We ran PBEsol on TbTeF (P4/nmm, tetragonal) and found that its volume per atom is 20 Å³ per atom.

When silicon(IV) selenide (C222$_{1}$, orthorhombic) is calculated with rVV10, the volume per atom is 29 Å³ per atom. Measurements on SiSe2 (Ibam) find a volume of 28.28 Å³/atom (diffraction).

When NiAs-type titanium(II) telluride is calculated with optB88-vdW, the volume per atom is 22 Å³ per atom. When TiTe (P63/mmc) is measured, the volume is 20.34 Å³/atom (diffraction).

When lutecium (P6$_{3}$/mmc, hexagonal) (uniaxially strained by -1.5% along [11$\bar{2}$0]) is calculated with vdW-DF2, the volume per atom is 30 Å³ per atom. In the lab, unstrained Lu (P63/mmc) shows a volume of 29.50 Å³/atom (diffraction).

We ran PBEsol on AgCuHgSnTe4 (I-4) (+3% uniaxial strain along [100]) and found that its volume per atom is 31 Å³ per atom.

When Ru4Ni (Immm) is calculated with PET-OMat-S (machine-learned potential), the volume per atom is 13 Å³ per atom.

We ran r²SCAN+SOC on La4Ag5Au (Amm2) and found that its volume per atom is 26 Å³ per atom.

We ran rMS-RPBEl on Nb3Ga4 (Immm) and found that its volume per atom is 16 Å³ per atom.

When La$_{3}$Au$_{2}$ (I4/mmm, tetragonal) is calculated with SevenNet-l3i5 (machine-learned potential) (remark: doubtful: it relaxed to a cell whose proportions differ from the given one's by over 8%), the volume per atom is 30 Å³ per atom.

When Ag2CuSn (P4/mmm) is calculated with r2SCAN, the volume per atom is 17 Å³ per atom.

When Co5Pb (Cmmm) (no spin) is calculated with PBEsol, the volume per atom is 12 Å³ per atom.

We ran MEAM (force field) on D022 VPt$_{3}$ (uniaxially strained by -1% along [001]) and found that its volume per atom is 14 Å³ per atom. When unstrained VPt3 (I4/mmm) is measured, the volume is 14.36 Å³/atom (diffraction).

When Nb$_{3}$Se (Pm$\bar{3}$n, cubic) is calculated with r2SCAN, the volume per atom is 17 Å³ per atom.

When Hf3Ru4Ge4 (Immm) is calculated with PET-OMat-S (machine-learned potential), the volume per atom is 17 Å³ per atom.

We ran r2SCAN on NbW5Mo6 (Immm) and found that its volume per atom is 16 Å³ per atom.

When Ti$_{5}$Fe$_{3}$ (Cmmm, orthorhombic) is calculated with r2SCAN, the volume per atom is 14 Å³ per atom.

We ran PBEsol on Pb$_{2}$Sn$_{4}$Se$_{5}$Te (P3m1, trigonal) and found that its volume per atom is 28 Å³ per atom.

When Cd$_{3}$HgS$_{4}$ (Amm2, orthorhombic) is calculated with PBEsol, the volume per atom is 26 Å³ per atom.

When BiAgSeTe (R-3m) is calculated with PBEsol, the volume per atom is 28 Å³ per atom.

When Ta$_{11}$Cr (Cmmm, orthorhombic) (at p = 8 GPa) is calculated with r2SCAN, the volume per atom is 17 Å³ per atom.

We ran r2SCAN on CuAuSn (I4/mmm, tetragonal) and found that its volume per atom is 18 Å³ per atom.

When V$_{6}$Ga$_{2}$C (I4/mmm, tetragonal) (-1.5% equibiaxial strain in (100)) is calculated with PET-MAD-S 1.6 (machine-learned potential), the volume per atom is 13 Å³ per atom.

When Sr$_{2}$Mn$_{4}$Si$_{3}$Ge (Amm2, orthorhombic) (at p = 2 GPa) is calculated with SevenNet-0 (machine-learned potential), the volume per atom is 18 Å³ per atom.

When Sr$_{4}$Ag$_{3}$Sn (Pmm2, orthorhombic) is calculated with CHGNet 0.3.0 (machine-learned potential), the volume per atom is 33 Å³ per atom.

When Pb$_{3}$SnSe$_{4}$ (C2/m, monoclinic) (at p = 2 GPa) is calculated with HSE06, the volume per atom is 28 Å³ per atom.

When HfSiO4 (F-43m) (-1.2% uniaxial strain along [110]) is calculated with r2SCAN, the volume per atom is 23 Å³ per atom. Experimentally, unstrained HfSiO4 (I41/amd) has a volume of 10.73 Å³/atom (diffraction).

We ran PBEsol on MgBH5 (C2/c) and found that its volume per atom is 8 Å³ per atom.

When Ti13Fe3 (Amm2) is calculated with PBEsol, the volume per atom is 15 Å³ per atom.

We ran LDA on PtCo$_{2}$NiGe$_{4}$ (Pm, monoclinic) and found that its volume per atom is 13 Å³ per atom.

When Nb3MoRu2 (P4/mmm) (+1.5% uniaxial strain along [001]) is calculated with PET-OMAD-S (machine-learned potential), the volume per atom is 16 Å³ per atom.

We ran PBEsol on Pd5CuP (P4/mmm) and found that its volume per atom is 14 Å³ per atom.

When C2H6Se6 (P21/c) (-0.5% uniaxial strain along [010]) is calculated with r²SCAN+D3(BJ), the volume per atom is 19 Å³ per atom.